DFT results

In the lab, CsCl (Pm-3m) shows a formation enthalpy of -442.9 kJ/mol (compiled standard enthalpy). Calculations on α-cesium chloride (Pm3̄m) with r2SCAN+D3 yield a ΔE_f of -2.32 eV atom⁻¹.

Calculations on orthorhombic Cs₂CuNbSe₄ (Fddd) (on the r2SCAN+rVV10 structure) with DFT-HSE06 yield a calculated energy gap of 2.54 eV.

As measured, YbFeO3 (Pnma) has a volume of 11.01 Å³/atom (diffraction). Calculations on orthoferrite YbFeO3 (Pnma) with DFT (LDA) yield a volume of 9.6 Å^3/atom.

As measured, GaP (F-43m) has a formation enthalpy of -103.8 kJ/mol (from red phosphorus). With AM05, we obtain for zinc-blende gallium phosphide (F4̄3m) a ΔE_f of -0.41 eV atom⁻¹.